## Pd2PtS6 in P21/c, No. 14, NM calculation
r2SCAN+rVV10 results
density ρ: 5.75 g cm⁻³
cohesive energy per atom: 4.07 eV per atom

## FeWO4 in P-1
r2SCAN+U results
largest local moment: 3.44 μ_B
spontaneous magnetization: 0.62 T
energy advantage of parallel spin alignment over the best alternative arrangement: 3 meV per magnetic atom
experimental value: FeWO4 (P2/c): ordered moment = 4.75 μB (for Fe, at 30 K, by neutron diffraction, on a powder)

## Li7Ir2 in P-3m1
r2SCAN results
magnetic moment per atom: 0.0 Bohr magnetons per atom

## RaPtI6 in R-3
r2SCAN+rVV10 results
cell volume per atom: 41 Å³ per atom

## Sr2TiReO6 in Fm-3m, No. 225
r2SCAN+U results
magnetic moment per atom: 0.0 Bohr magnetons per atom

## Ca7Mn3F20 in P21/c, No. 14
r2SCAN+U results
density ρ: 3.49 g cm⁻³
energy relative to competing phases: 13 meV/atom

## KBeB2N3 in R-3c, No. 167
r2SCAN results
cell volume per atom: 13 Å³ per atom

## delta-tantalum mononitride in Fm-3m, No. 225
r2SCAN results
magnetic moment per atom: 0.0 Bohr magnetons per atom